Computed values

We ran DFT-PBEsol on wurtzite manganese monotelluride (11-20) (No. 186) (8.9 Å thick) (remark: not the ground state) and found that its work function is 4.62 eV. When MnTe (P63mc) is measured, the work function is 4.2 eV (film, UPS). When D024 Pt3Zr (0001) (No. 194) (20.8 Å thick) is calculated with r²SCAN+D3(BJ)+SOC, the work function is 5.02 eV. We ran DFT-PBEsol on CoRh (110) (No. 141) (9.0 Å thick) and found that its work function is 4.56 eV. When AsLaORh (100) (No. 129) (8.2 Å thick) is calculated with DFT-r2SCAN, the work function is 3.59 eV. We ran DFT (LDA) on a nanosheet of CNb2Se2 (No. 164) (1-layer-thick film) and found that its work function is 5.34 eV. When a (11-20) surface slab of Ni2P2Ta (≈15-Å-thick layer with the outermost Ni substituted by Pt, indices in the ordered crystal's lattice basis) is calculated with DFT-r2SCAN, the work function is 4.95 eV. When Hf2IrPd (010) (No. 63) (9.6 Å thick) is calculated with DFT-HSE06, the work function is 3.74 eV. When the (11-20) surface of Au3Sb2 (R-3m) (5.9 Å film) is calculated with rev-vdW-DF2, the work function is 4.67 eV. When Ir8Pd (110) (No. 139) (11.5 Å thick) is calculated with MS1, the work function is 5.67 eV. When the (100) surface of Mg4ScSe5 (I4/mmm) (5.8 Å film) is calculated with DFT-r2SCAN, the work function is 3.29 eV. When the (11-20) surface of TiTaW (P3m1) (4.5 Å film) is calculated with DFT-PBEsol, the work function is 4.57 eV. When a nanosheet of Hf2Te6V (No. 12) (1-layer-thick film) is calculated with HSE06+D3(BJ), the work function is 5.41 eV. When the (010) surface of Pt2GeSi2 (P21/m) (7.2 Å film) is calculated with DFT-HSE06, the work function is 4.66 eV. We ran r²SCAN+D3(BJ) on the (100) surface of Ti4Nb2CN5 (C2/m) (13.6 Å film) and found that its work function is 3.17 eV. We ran HISS on AsNbNi (100) (No. 62) (12.5 Å thick) and found that its work function is 5.20 eV. When the (001) surface of Sc2CoSiGe (C2/m) (8.3 Å film) is calculated with DFT (LDA), the work function is 3.60 eV. We ran DFT-HSE06 on the (010) surface of Ag2H2F5 (Immm) (4.8 Å film) (remark: doubtful) and found that its work function is 8.07 eV. We ran DFT-r2SCAN on the (101) surface of HfTi2Al4 (I4/mmm) (16.6 Å film) and found that its work function is 4.48 eV. When a (10-10) surface slab of CuTe2Ti6 (≈12-Å-thick layer with the outermost Ti substituted by V, indices in the ordered crystal's lattice basis) is calculated with DFT-PBEsol, the work function is 3.73 eV. We ran DFT-HSE06 on Ca5SrZn4 (110) (No. 123) (10.4 Å thick) and found that its work function is 2.96 eV. When Co2Pd (10-10) (No. 189) (15.5 Å thick) is calculated with DFT-PBEsol, the work function is 4.68 eV. We ran DFT-PBEsol on Al4CuPt (001) (No. 12) (14.1 Å thick) and found that its work function is 4.53 eV. When a sheet of NbS2 (P-6m2) (2 layers) is calculated with rVV10, the work function is 6.24 eV. When Mo4V (0001) (No. 166) (4.5 Å thick) is calculated with mBEEF, the work function is 3.68 eV. We ran DFT-r2SCAN on Pt2ScY (110) (No. 225) (9.5 Å thick) and found that its work function is 3.27 eV. We ran DFT-r2SCAN on a (010) surface slab of AgInS3Ti (≈8-Å-thick layer with the outermost In substituted by Hg, indices in the ordered crystal's lattice basis) and found that its work function is 5.04 eV. We ran DFT (LDA) on SbSnTi (010) (No. 70) (12.1 Å thick) and found that its work function is 4.25 eV. We ran DFT (LDA) on GaNiV4 (100) (No. 65) (7.8 Å thick) and found that its work function is 4.78 eV. When copper(II) cyanamide (100) (No. 63) (4.5 Å thick) is calculated with DFT-r2SCAN, the work function is 5.76 eV. We ran DFT-HSE06 on Mo2Ti2V (0001) (No. 166) (4.5 Å thick) and found that its work function is 3.46 eV. We ran r²SCAN+SOC on tetragonal Ba2CaO6Re (100) (11.8 Å thick) and found that its work function is 2.67 eV. When MgPt2Y (110) (No. 225) (4.7 Å thick) is calculated with DFT-r2SCAN, the work function is 3.19 eV.